Simulation summary

revPBE gives RbCoF₃ (Pm3̄m, No. 221) an enthalpy of formation of -2.08 eV per atom.
vdW-DF2 gives NaYbS2 (R-3m) an enthalpy of formation of -1.75 eV per atom.
r2SCAN meta-GGA gives wurtzite BeO (P6₃mc, No. 186) an enthalpy of formation of -2.97 eV per atom. When it is measured, the formation enthalpy is -609.6 kJ/mol (wurtzite, 298 K).
RPBE gives NaBO₂ (R3̄c, No. 167) an enthalpy of formation of -2.15 eV per atom. In the lab, it shows a formation enthalpy of -977 kJ/mol (298 K).
vdW-DF2 predicts that MnP-type PtGe has an enthalpy of formation of -0.34 eV per atom. In the lab, PtGe (Pnma) shows a formation enthalpy of -91 kJ/mol (by direct synthesis calorimetry).
vdW-DF3-opt2 predicts that Tl₄PbTe₃ (I4/mcm, No. 140) has an enthalpy of formation of -0.32 eV per atom.
r²SCAN+rVV10 gives C15 NdIr₂ an enthalpy of formation of -0.77 eV per atom. Experiment gives NdIr2 (Fd-3m) a formation enthalpy of -202.8 kJ/mol (powder, direct synthesis calorimetry).
HSE06 hybrid DFT predicts that Ti5Ge3 (P63/mcm) has an enthalpy of formation of -0.75 eV per atom. Measurements on it find a formation enthalpy of -558.4 kJ/mol (powder, 298 K, Knudsen effusion mass spectrometry).
HSE06 hybrid DFT gives In(OH)₃ (R3̄, No. 148) an enthalpy of formation of -1.30 eV per atom. Experimentally, In(OH)3 (Im-3) has a formation enthalpy of -895 kJ/mol (298 K).
optB86b-vdW predicts that monoclinic ZnAs₂ has an enthalpy of formation of -0.12 eV per atom. In the lab, ZnAs2 (P21/c) shows a formation enthalpy of -41.8 kJ/mol (single crystal, 298.15 K).
revPBE predicts that rhombohedral BiI3 (R-3) (remark: it relaxed far from the starting structure) has an enthalpy of formation of -0.50 eV per atom. As measured, BiI3 (R-3) has a formation enthalpy of -150.6 kJ/mol, or -0.3903 eV/atom (298.15 K, quoted from Cubicciotti).
r2SCAN meta-GGA gives NiSO4 (Cmcm) an enthalpy of formation of -1.41 eV per atom. When it is measured, the formation enthalpy is -891 kJ/mol.